Calculated properties

With SevenNet-0 (machine-learned potential), we obtain for cubic GdN (space group Fm-3m, #225) an atomic volume of 16 Å³ per atom. In experiments on GdN (Fm-3m), the volume is 15.62 Å³/atom (diffraction).

Calculations on monoclinic WSeTe (space group Pm, #6) with r2SCAN+rVV10 (remark: doubtful: it includes the strain energy of another functional's geometry) yield an E_f of -0.3 eV atom⁻¹.

Calculations on tetragonal Al2Sc3N5 (space group I4/mmm, #139) with DFT-PBE yield an atomic volume of 10 Å³ per atom.

Calculations on Ge2ZrHfO6 (space group Amm2) with SCAN yield a directionally averaged hole effective mass (harmonic mean) of 0.805 m₀.

With PW91, we obtain for TiN (+1% uniaxial strain along [001]) a density of electronic states g(E) within roughly 0.2 eV on either side of the Fermi level of 0.433 states/eV per atom, a mean Fermi velocity ⟨vF⟩ of 6.878 10⁵ m/s, a strain energy of 1.464 meV per atom and an applied uniaxial stress (σ > 0 for tension) of 4.958 GPa.

Calculations on Na4BaS2I2 (space group P4/mmm) with DFT-PBE yield an atomic volume of 35 Å³ per atom.

Calculations on rhombohedral PbBi2NiO6 (space group R3, #146) with MACE-MPA-0 (machine-learned potential) yield an atomic volume of 14 Å³ per atom.

Calculations on As (space group Cmce) with PBEsol+D3(BJ) yield a density of electronic states g(E) within roughly 0.2 eV on either side of the Fermi level of 0.091 states/eV per atom.

With DFT-PBEsol, we obtain for LiNaIn2Se4 (space group I-4) a density of 4.240 g/cm3, a mean nearest-neighbour distance of 2.615 Å, a lattice constant a of 6.302 Å, a cell parameter along the c axis of 11.35 Å and a mean distance d_avg of the 4 nearest atoms from the Na site of 2.808 Å.

Calculations on cubic Mn4Fe3SnO12 (space group Im-3, #204) with DFT-r2SCAN yield a maximum local spin moment of 4.000 μ_B.

With DFT-PBEsol, we obtain for trigonal Si3As4 (space group P31c, #159) (-1.2% biaxial strain in the (0001) plane) a calculated minimum direct energy gap of 0.297 eV.

Calculations on orthorhombic SnCu2Au (space group Pmmn, #59) with PET-OMat-S (machine-learned potential) yield an atomic volume of 16 Å³ per atom.

With PET-OMat-S (machine-learned potential), we obtain for SiGe (space group P-3m1) (remark: without LO-TO splitting) a top zone-centre optical mode of 471 cm^-1. Experiment gives Si0.5Ge0.5 (diamond-type random alloy, Fd-3m) a highest zone-centre phonon of 490 cm⁻¹ (film, 300 K, Raman scattering).

With DFT-PBE, we obtain for orthorhombic Ti2PbSrO6 (space group Pmm2, #25) (at 4 GPa) (remark: doubtful) a directionally averaged hole effective mass (harmonic mean) of 1.475 m₀.

With PBE+rVV10L, we obtain for rock salt HfN (space group Fm-3m, #225) (+2.25% biaxial strain in the (001) plane) a min. optical phonon freq. at Γ (imag. as negative) of 432.1 cm^-1.

Calculations on tetragonal CdPbH4 (space group P4/mmm, #123) with DFT-PBE yield an E_f of 0.5 eV atom⁻¹.